DFT results

Task: estimate the r²SCAN result for Ag5Ca3 in P-62m, No. 189.
Answer: G 20 GPa and modulus of elasticity 52 GPa

Task: estimate the r²SCAN result for the (110) surface of Mg2MnGa3 in Cmcm (remark: on (110), N next to Mg, H to Mn).
Answer: Ea(NH3* dissociation, r2SCAN) 1.52 eV, ΔE‡_diss from NH3(g) (r²SCAN) 0.63 eV and DFT-r2SCAN transition-state energy for bond cleavage in NH3 0.631 eV

Q: What does r²SCAN give for In8Ni7Nd4 in Cmmm, No. 65?
A: The bulk modulus B0 is 92 GPa.

Task: estimate the r2SCAN+rVV10 result for the (010) surface of Zn2BeTe3 in Cc.
Answer: semi-local DFT ionization potential (IP) 5.39 eV and electron affinity (semilocal DFT) 3.04 eV

Task: estimate the r²SCAN result for SnSr3O4 in Pmn21, No. 31.
Answer: E_form -2.56 eV atom⁻¹

Task: estimate the HSEsol result for Sn7Mg8BAs16 in I-4, No. 82.
Answer: volumetric mass density 4.49 g cm⁻³ and formation energy ΔEcp relative to the most competing phases 71 meV/atom

Task: estimate the r2SCAN+U result for CrFeO3 in R-3, No. 148.
Answer: G 103 GPa and modulus of elasticity 267 GPa

Q: What does r²SCAN give for the (111) surface of Gd2Mo2O7 in Fd-3m?
A: The r2SCAN E_ads(H2, molecular) is -0.20 eV.

Task: estimate the r²SCAN result for neutral V_{Tb} in GaIr2Tb2 in C2/c, No. 15 (terbium chemical potential at its upper limit).
Answer: formation enthalpy 3.23 eV

Q: What does r²SCAN give for Sr4NaB3N6 in Im-3m, No. 229?
A: The calculated direct gap Eg^dir is 3.32 eV.

Q: What does r²SCAN give for MgAlH5 in C2221?
A: The E_form is -0.14 eV atom⁻¹.

Task: estimate the r²SCAN result for Al3ZnZr2 in R-3m, No. 166.
Answer: mean atomic volume 17.3 Å³ per atom

Experiment gives NdOCl (P4/nmm) a band gap of 4.57 eV (nanostructure).
Task: estimate the HSE result for NdOCl in P4/nmm (remark: 4f levels left out).
Answer: calculated direct gap Eg^dir 5.99 eV

Q: What does r²SCAN give for a Sc2CaS4(100) slab in Pnma, No. 62?
A: The VBM depth below vacuum is 5.43 eV.

Task: estimate the r²SCAN result for a CaTi4P6O24(10-14) slab in R-3, No. 148.
Answer: VBM depth below vacuum 7.27 eV

Task: estimate the r²SCAN result for Ag6MgLi3 in P4mm, No. 99.
Answer: calculated electronic band gap 0.00 eV